Calculated properties

Calculations on fluorite-type CoSi2 in Fm-3m (-0.8% biaxial strain in the (001) plane) with vdW-DF2 yield a calculated band-gap energy of 0.00 eV. With GFN1-xTB (tight binding), we obtain for rock-salt PbTe in Fm-3m (uniaxially strained by +1% along [001]) an average volume per atom of 30.5 A^3/atom. As measured, unstrained PbTe (Fm-3m) has a volume of 33.36 Å³/atom (120 K, diffraction). Calculations on ordered MgSe0.75Te0.25 in P3m1 with DFT-r2SCAN yield a mh* (harmonic average over directions) of 0.543 m₀. Calculations on GaNbC2 in P6_3mc with DFT-r2SCAN yield an E_f of 0.19 eV atom⁻¹. Calculations on MgNiTi2O6 in R3 (biaxially strained by +2% in the (0001) plane, cell otherwise fixed) with rigid-ion Morse (force field) yield a strain-induced change in total energy of 11.60 meV per atom and an average in-plane stress (tensile positive) of 8.438 GPa. Calculations on BiSbAs2O8 in Pm (uniaxially strained by +2% along [001]) with rVV10 yield an a-axis lattice constant of 4.788 Å, a lattice constant b of 7.237 Å, a c lattice constant of 5.314 Å, a mass density of 5.524 g/cm^3, a mean NN distance of 1.792 Å and a minimum distance from O to its nearest neighbors of 1.701 Å. Calculations on Si8C3Ge5 in Cm (+1.2% (001) biaxial strain) with PET-OMat-S (machine-learned potential) yield a strain-induced change in total energy of 3.212 meV per atom and an average in-plane stress (tensile positive) of 2.424 GPa. With LAK, we obtain for ordered Sc0.25In0.25Al0.5N in I-4 a mh* (harmonic average over directions) of 1.626 m₀.